Calculated properties

Task: estimate the DFT (PBEsol) result for rhombohedral boron subnitride B13N2 (pressure: 8 GPa).
Answer: cell volume per atom 7 Å³/atom
Experiment gives B13N2 (R-3m) at ambient pressure a volume of 7.00 Å³/atom (297 K, diffraction).

Q: What does DFT (PBE) give for Ta6GaPb (space group Pm-3)?
A: The cell volume per atom is 19 Å³/atom.

Task: estimate the HSE06@PBE result for a two-dimensional (2D) nanosheet of GeBi2Te4.
Answer: calculated electronic band gap 0.8 eV

Q: What does DFT (PBEsol) give for CaZrPd4Bi2 (space group R-3m) (pressure: 8 GPa)?
A: The volume change is -7.088 %.

Q: What does DFT (r2SCAN) give for cubic perovskite CsMgF3?
A: The Poisson's ratio (Voigt–Reuss–Hill average) is 0.254, the aggregate compressional wave velocity VP is 5.230 km s⁻¹, the vt (polycrystal) is 3.002 km s⁻¹ and the elastic Debye temperature θD is 405.6 K.

Task: estimate the DFT (r2SCAN) result for In6GaSb7 (space group R3m) (+1.6% equibiaxial strain in (0001)) (remark: doubtful).
Answer: electronic density of states near the Fermi level (within about 0.4 eV) 0.039 states/eV per atom

Q: What does DFT (PBEsol) give for InGa3Al2N6 (space group Cm)?
A: The formation energy is -0.8 eV atom⁻¹.

Task: estimate the PET-OMat-S (machine-learned potential) result for PrAg2Si2 (space group I4/mmm).
Answer: cell volume per atom 19 Å³/atom
In experiments on PrAg2Si2 (I4/mmm), the volume is 19.15 Å³/atom (diffraction).

Q: What does PET-OMat-S (machine-learned potential) give for PtNiGe2 (space group P21/m) (-0.5% equibiaxial strain in (001))?
A: The cell volume per atom is 15 Å³/atom.

Task: estimate the MACE-MPA-0 (machine-learned potential) result for KFe2BiAs (space group I4mm) (+1.5% equibiaxial strain in (100)).
Answer: strain energy Es 0.242 meV per atom and average in-plane stress (tensile positive) 0.168 GPa

Task: estimate the DFT (PBEsol) result for Pb2GeS3 (space group P3m1).
Answer: formation energy -0.4 eV atom⁻¹

Q: What does DFT (PBE) give for ordered NbAs0.5P1.5 (space group Cm)?
A: The lowest zone-centre optic mode frequency (negative when imaginary) is 151.4 1/cm.

Task: estimate the revPBE result for B2 ScPt.
Answer: cell volume per atom 18 Å³/atom
When ScPt (Pm-3m) is measured, the volume is 17.48 Å³/atom (diffraction).

Q: What does DFT-LDA give for YIn4N5 (space group I4/m) (ε_biax = +1.5% in the (001) plane, all other strains zero)?
A: The me* is 0.09 m_e.

Task: estimate the HSE06@PBE result for HfSi2N4 (space group R3m).
Answer: calculated min. direct gap 3.543 eV

Q: What does CHGNet 0.3.0 (machine-learned potential) give for PdCoOSe (space group R3m)?
A: The lowest zone-centre optic mode frequency (negative when imaginary) is 68.32 1/cm.

Q: What does DFT (PBEsol) give for a two-dimensional (2D) nanosheet of CaCl2 (in-plane uniaxial ε = +3%, ⊥ shortest lattice translation) (remark: doubtful)?
A: The direction-averaged hole mass mh (harmonic mean) is 3.186 m_e.

Task: estimate the DFT (PBE) result for a sheet of In2SeS (+1% biaxial strain in its plane).
Answer: strain energy Es 0.911 meV per atom and mean in-plane 2D stress (positive = tensile) 0.663 N/m

Q: What does LAK give for diamond cubic Sn?
A: The Poisson's ratio (Voigt–Reuss–Hill average) is 0.227, the empirical-model Hv is 3.580 GPa, the aggregate compressional wave velocity VP is 3.601 km s⁻¹, the vt (polycrystal) is 2.140 km s⁻¹ and the elastic Debye temperature θD is 209.7 K.
In experiments on Sn (Fd-3m), the Debye temperature is 210 K (gray). In experiments on Sn (I41/amd), the Poisson's ratio is 0.36, the Knoop hardness is 7.2 kgf/mm² (polycrystal, 25 g load) and the transverse speed of sound is 1670 m/s (298 K, rolled). In experiments on Sn (phase not stated), the longitudinal speed of sound is 3.32 km/s (plate (bulk) velocity).

Q: What does DFT (r2SCAN) give for NiAl5 (space group C2/m) (+3% equibiaxial strain in (001))?
A: The distance from Ni to its farthest first-shell neighbor is 2.837 Å and the out-of-plane strain normal to (001) is -2.507 %.

Q: What does DFT (PBEsol) give for Li4SrSe2I2 (space group P4/mmm)?
A: The elastic Debye temperature θD is 192.0 K.

Task: estimate the MACE-MPA-0 (machine-learned potential) result for InB4AsSb4 (space group R3m).
Answer: bulk elastic modulus 54 GPa

Task: estimate the hybrid DFT (HSE06) result for a two-dimensional (2D) nanosheet of BiScSeTe2.
Answer: ionization potential 5.7 eV

Task: estimate the rev-vdW-DF2 result for Pt4Pd (space group R-3m) (+1.6% equibiaxial strain in (0001)).
Answer: electronic density of states near the Fermi level (within about 0.2 eV) 1.878 states/eV per atom